DFT results

[PET-OMat-S+D3(BJ) (machine-learned potential)] monoclinic WMo₂Se₆ (No. 8): lowest zone-centre optic mode frequency (negative when imaginary) = 118.0 1/cm
[DFT-PBEsol] monoclinic Au₂K₂RbCsSb₂ (No. 6), -1.5% equibiaxial strain in (001) (remark: without LO-TO splitting): ω_max(Γ) = 181 1/cm
[PET-OMAD-S (machine-learned potential)] orthorhombic Hg₄SSe₂Te (No. 25): formation energy from the elements = -0.2 eV/atom
[DFT-PBEsol] tetragonal PbHg₂GeP₄ (No. 82): bulk modulus K = 65 GPa
[r2SCAN+D3(BJ)-ATM] alpha-InCuSe₂, +0.8% uniaxial strain parallel to [110] (remark: doubtful: the gap is so narrow that the bands may be crossed or inverted): calculated electronic band gap = 0.0 eV [experiment: unstrained InCuSe2 (chalcopyrite, I-42d): band gap = 1.04 eV]
[DFT-PBEsol] monoclinic Pb₂MgBr₅Cl (No. 8): calculated electronic band gap = 2.9 eV
[MACE-MPA-0 (machine-learned potential)] monoclinic K₄Rb₄SeS₃ (No. 6): GH = 9.32 GPa, Young's modulus (Voigt–Reuss–Hill average) = 23.92 GPa, maximum phonon frequency at Γ (simulation cell) = 184.2 1/cm, RbKS–RbKSe mixing energy (Pnma endmembers as reference) = 3.027 meV/atom, Poisson's ratio νH in the Hill approximation = 0.284, longitudinal acoustic velocity (polycrystalline average) = 3.360 km/s
[DFT-r2SCAN] monoclinic AsNO (No. 9): V/N = 15 A^3/atom
[DFT-HSE06] WMnMoAl (F-43m): bulk modulus K = 190 GPa
[r2SCAN+D3(BJ)] tetragonal VTlK₂Se₄ (No. 121), pressurized to 1 GPa: one-third of the trace of the high-frequency dielectric tensor = 6.138, mean long-wavelength refractive index = 2.478
[r2SCAN+SOC] cubic SnTa₃ (No. 223), -2.4% equibiaxial strain in (001): V/N = 18 A^3/atom [experiment: unstrained SnTa3 (Pm-3n): volume = 18.36 Å³/atom (diffraction)]
[DFT-PBEsol] CaAg2S2 (P-3m1): calculated smallest direct gap = 0.772 eV